revPBE+D3 predicts that Zn2Mo3O8 [P63mc] has a volume of 11 Å³/atom. Experiment gives it a volume of 10.94 Å³/atom (diffraction).

PBE predicts that B2 HfRu [Pm-3m] has a volume of 17 Å³/atom. In the lab, it shows a volume of 16.90 Å³/atom (diffraction).

PBE gives Heusler Pd2HfAl [Fm-3m] a formation energy of -0.8 eV/atom.

PBE+U gives CsVO3 (cesium metavanadate) [Pbcm] (remark: it relaxed far from the starting structure) a calculated least direct gap of 3.10 eV.

HSE06+D3 predicts that B4 zinc oxide (remark: the highest polar mode's) has a TO phonon at Γ of 415 cm⁻¹. Measurements on ZnO (P63mc) find a zone-centre TO phonon of 407 cm⁻¹ (wurtzite, E1, bulk, Raman).

PBE0 gives GdMnO3 (gadolinium manganite) [Pnma] a volume of 12 Å³/atom. When it is measured, the volume is 11.59 Å³/atom (diffraction).

revPBE predicts that TlCl (thallium chloride) [Pm-3m] has an elastic constant C33 of 33.9 GPa, an elastic constant C44 of 2.0 GPa and an elastic constant C66 of 2.0 GPa. Experimentally, it has a C44 of 7.84 GPa (cubic, single crystal, 298 K).

MS2 gives Sn4As3 [R-3m] (remark: without LO-TO splitting) a highest zone-center phonon of 165 cm-1. Experiment gives Sn4As3 (R3m) a highest zone-centre phonon of 178 cm⁻¹ (single crystal, polarized Raman).